First-principles data

According to DFT-r2SCAN, W₂AlInS₈ (Cm, #8) has a calculated band gap of 0.33 eV.
At the HSE06+D3 level, BiSeI (P2₁/m, #11) shows a cell volume per atom of 36.7 Å³ per atom. When BiSeI (Pnma) is measured, the volume is 32.34 Å³/atom (293 K, diffraction).
At the DFT-HSE06 level, Ni (Pm3̄n, #223) (remark: doubtful: the cell is unstable against strain in DFT) shows an elastic constant C11 of 406.5 GPa, an elastic constant C12 of 79.18 GPa and an elastic constant C44 of -82.20 GPa.
According to DFT-r2SCAN, Ca₂PN₃ (Cmce, #64) has a median of the energy distribution of optical transitions of 8.203 eV.
According to DFT-PBEsol, Co5RuCu (I4mm) has a heat of formation of 0.12 eV atom⁻¹.
According to DFT-PBEsol, Sc₈Ge₄TeSe₃ (R3̄m, #166) has a heat of formation of -1.23 eV atom⁻¹.
According to PBEsol+SOC, MnCd2 (P4/mmm) (remark: not the ground state) has an electronic DOS in a window of about ±0.2 eV centered on the Fermi energy of 0.688 states/eV per atom, a max. atomic spin moment m_s of 3.413 μB and a maximum absolute local orbital moment of 0.004 μB.
At the DFT-PBEsol level, Be₂SnPbAs₄ (I4̄, #82) (P = 1 GPa) shows a cell volume per atom of 22.1 Å³ per atom.
At the DFT-r2SCAN level, MnAu₆Li (C2/m, #12) (same cell size and shape as MnAu₆Zn) shows a magnetic moment per atom of 0.57 μ_B/atom.
At the DFT-PBEsol level, cotunnite HfO₂ (Pnma, #62) (+1% strain applied along the [010] axis) shows an energy at which optical absorption first reaches 10 per micrometre of 5.111 eV, a reflectivity at 589 nm of 18.04 %, a 589 nm refractive index of 2.477, an optical extinction coefficient at a wavelength of 589 nm of 0.000, a 193 nm refractive index of 3.255 and an optical extinction coefficient at a wavelength of 193 nm of 1.051. Experimentally, unstrained HfO2 (phase not stated) has a refractive index of 1.95 (infrared).
At the PBEsol+SOC level, RuI₃ (P3̄1m, #162) shows an electronic DOS in a window of about ±0.2 eV centered on the Fermi energy of 1.106 states/eV per atom and a max. atomic spin moment m_s of 0.000 μB.
At the DFT (LDA) level, HfZr₂TaSe₈ (P2/m, #10) shows an electronic DOS in a window of about ±0.4 eV centered on the Fermi energy of 0.315 states/eV per atom.
At the DFT-PBEsol level, In4BiTe3 (I4/mmm) shows a lowest zone-centre optic mode frequency (negative when imaginary) of 24.12 cm-1.
According to DFT-HSE06, Fe₅Sn₂Si (Cmmm, #65) (+3% strain applied along the [010] axis) (remark: not the ground state; doubtful: the cells may be in different spin or electronic states, so their differences needn't come from the stated change) has an electronic DOS in a window of about ±0.4 eV centered on the Fermi energy of 0.339 states/eV per atom, a spin polarization around the Fermi energy of -39.44 % and a max. atomic spin moment m_s of 3.064 μB.
At the revTPSS level, RuPt3 (P4/nmm) (at 5 GPa) shows an electronic DOS in a window of about ±0.2 eV centered on the Fermi energy of 1.267 states/eV per atom.
At the DFT-HSE06 level, MgNi₂Te₃ (P6₃22, #182) (under biaxial strain of -1.6% in the (0001) plane) shows a cell volume per atom of 20.3 Å³ per atom.
At the r²SCAN+rVV10 level, thiourea (CH₄N₂S) phase VI (P = 1.5 GPa) shows a calculated direct band gap of 3.572 eV.
At the rev-vdW-DF2 level, GeCl₃ (R3̄, #148) (P = 2 GPa) shows an energy at which optical absorption first reaches 10 per micrometre of 3.354 eV, a reflectivity at 589 nm of 12.87 %, a 589 nm refractive index of 2.119, an optical extinction coefficient at a wavelength of 589 nm of 0.000, a 193 nm refractive index of 2.409 and an optical extinction coefficient at a wavelength of 193 nm of 0.832.
At the MACE-MPA-0 (machine-learned potential) level, CrPt2 (Cm) (remark: without LO-TO splitting) shows a maximum zone-center phonon frequency (no LO-TO splitting) of 225 cm-1.
At the MACE-MPA-0 (machine-learned potential) level, Sn₄SiGe₃ (R3m, #160) (-1.5% strain applied along the [0001] axis) shows a cell volume per atom of 28.4 Å³ per atom.
According to DFT-HSE06, Ca₆W₂N₆O (R3̄, #148) has a calculated direct band gap of 2.499 eV and a median of the energy distribution of optical transitions of 6.335 eV.
At the DFT-HSE06 level, MgHgGe₂P₄ (I4̄, #82) (+1.2% strain applied along the [001] axis) shows a mean transverse normal strain of -0.403 %.
At the rVV10 level, C₂F₆Hg₂O₆S₂ (P1̄, #2) (P = 6 GPa) (remark: doubtful: the cell isn't fully relaxed) shows an orientationally averaged effective hole mass (harmonic average) of 4.700 m₀.
At the N12-SX level, PbBi2Te2Se2 (P2/m) (-3% uniaxial strain along [100]) shows a calculated direct band gap of 0.732 eV.
At the PET-OMat-S (machine-learned potential) level, Na₂PbI₄ (Imma, #74) shows a heat of formation of -1.08 eV atom⁻¹.
According to DFT (LDA), Ga₂SSeTe (Pm, #6) has a CBM effective mass of 0.25 m₀.
At the DFT-PBEsol level, MnGa₂Al₆ (P6̄2m, #189) (P6̄2m chemical order, 0% hetero-pairs) shows a cell volume per atom of 15.4 Å³ per atom.
At the DFT-r2SCAN level, D8m Mo₅Si₃ shows a calculated band gap of 0.00 eV. Experiment gives it a band gap of 0 eV (metallic, no gap).
According to DFT-HSE06, Sc3Al (Pm-3m) has an electronic DOS in a window of about ±0.4 eV centered on the Fermi energy of 0.959 states/eV per atom.
At the PET-OMAD-S (machine-learned potential) level, ZnZrPd₂ (P6₃/mmc, #194) shows a heat of formation of -0.67 eV atom⁻¹.
According to DFT-HSE06, BaCaMg4P4 (Cmme) has a calculated direct band gap of 1.508 eV.
According to r²SCAN+D3(BJ), TiMo₃Se₅Te₃ (Cm, #8) (under biaxial strain of +0.75% in the (100) plane) has an electronic DOS in a window of about ±0.4 eV centered on the Fermi energy of 0.373 states/eV per atom, an E(ε) − E(0) of 1.061 meV/atom and an average in-plane stress (tensile positive) of 1.131 GPa.